{"compound": "tetragonal CSe₂ (carbon diselenide)", "space_group": "P4₂/mnm", "system": "at 1.5 GPa", "method": "rVV10", "remark": "without LO-TO splitting", "top zone-centre optical mode [cm^-1]": 1237}
{"compound": "monoclinic InLaAu₂Zn₂", "space_group": "C2/m", "method": "r2SCAN", "mean distance d_avg of the 12 nearest atoms from the In site [Å]": 3.019}
{"compound": "monoclinic CsPbH", "space_group": "P2₁/m", "method": "LMBJ", "calculated Eg^dir [eV]": 0.870}
{"compound": "tetragonal SnCdTeSe", "space_group": "P4/mmm", "method": "r2SCAN", "average volume per atom [Å3/atom]": 28}
{"compound": "tetragonal Zn₃BeN₂O", "space_group": "P4/mmm", "method": "MACE-MPA-0 (machine-learned potential)", "elastic tensor component C44 [GPa]": 32.96, "VRH Poisson's ratio": 0.378, "speed of sound (longitudinal, polycrystalline) [km/s]": 5.957, "transverse acoustic velocity vT in polycrystalline form [km/s]": 2.639, "Debye temperature derived from elastic moduli [K]": 405.6}
{"compound": "trigonal TiSnTaS₆", "space_group": "P3m1", "system": "+1% uniaxial strain along [11-20], other dimensions held", "method": "optB88-vdW", "calculated bandgap [eV]": 0.0}
{"compound": "Y2Zr2Se3S3", "space_group": "Pm", "method": "MACE-MPA-0 (machine-learned potential)", "enthalpy of formation [eV per atom]": -1.6}
{"compound": "InTaO4", "space_group": "Cmcm", "system": "-2.4% biaxial strain in the (001) plane", "observed": "unstrained InTaO4 (P2/c): volume 11.98 Å³/atom (diffraction)", "method": "HSE06", "average volume per atom [Å3/atom]": 15}
{"compound": "rhombohedral GaBPAs", "space_group": "R3m", "system": "+1.2% biaxial strain in the (0001) plane", "method": "PET-MAD-S 1.6 (machine-learned potential)", "frequency of the lowest Γ-point optical mode (negative values denote imaginary frequencies) [cm^-1]": 105.2}
{"compound": "cubic Sr₆SnO₈", "space_group": "Fm3̄m", "method": "PBEsol+D3(BJ)", "average volume per atom [Å3/atom]": 17}
{"compound": "sulvanite-type copper tantalum sulfide", "space_group": "P4̄3m", "method": "revTPSS", "average volume per atom [Å3/atom]": 21}
{"compound": "rhombohedral NaRhS₂", "space_group": "R3m", "method": "PBEsol", "Debye temperature derived from elastic moduli [K]": 323.1}
{"compound": "tetragonal B₂AsP", "space_group": "P4̄m2", "method": "MACE-MPA-0 (machine-learned potential)", "average volume per atom [Å3/atom]": 13}
{"compound": "orthorhombic KAgF₂", "space_group": "Pmma", "method": "PBEsol+D3", "enthalpy of formation [eV per atom]": -1.7}
{"compound": "tetragonal Ga₃NAs₂", "space_group": "I4̄m2", "system": "+0.8% biaxial strain in the (001) plane", "method": "PET-OMat-S+D3(BJ) (machine-learned potential)", "energy relative to the unstrained structure [meV/atom]": 1.101, "avg. in-plane stress (+ = tension) [GPa]": 1.183}
{"compound": "Heusler TaCo₂Al", "system": "-1% biaxial strain in the (110) plane", "method": "EAM (force field)", "average volume per atom [Å3/atom]": 14}
{"compound": "trigonal Ti₃TaSe₈", "space_group": "P3̄m1", "system": "on the lattice of Hf3TaSe8", "method": "HSE06", "density of states within about 0.4 eV of the Fermi energy [states/eV per atom]": 0.335}
{"compound": "cubic CrAlF₆", "space_group": "Fm3̄m", "method": "MACE-MPA-0 (machine-learned potential)", "average volume per atom [Å3/atom]": 13}
{"compound": "Zr2N2Te", "space_group": "Immm", "method": "SOGGA11", "calculated bandgap [eV]": 0.3}
{"compound": "AlB2-type TaB2", "space_group": "P6/mmm", "method": "LDA", "density of states within about 0.2 eV of the Fermi energy [states/eV per atom]": 0.320, "avg. Fermi velocity vF [10⁵ m/s]": 9.024}
{"compound": "tetragonal LaAu₄Pb₃", "space_group": "P4/mmm", "method": "HSE06", "remark": "doubtful", "density of states within about 0.2 eV of the Fermi energy [states/eV per atom]": 0.290}
{"compound": "tetragonal Rb₄HfSe₄", "space_group": "I4̄2m", "system": "on the lattice of Rb4HfS4", "method": "HSE06", "average nearest-neighbor distance [Å]": 2.856, "average first-shell bond length around the Se site [Å]": 2.514}
{"compound": "AgGa3AsPSe2", "space_group": "P1", "method": "OFR2", "remark": "doubtful: it includes the strain energy of another functional's geometry", "enthalpy of formation [eV per atom]": -0.4}
{"compound": "monoclinic V₂Zr₂Se₇Te", "space_group": "Pm", "method": "PBEsol+DMFT", "calculated bandgap [eV]": 0.0}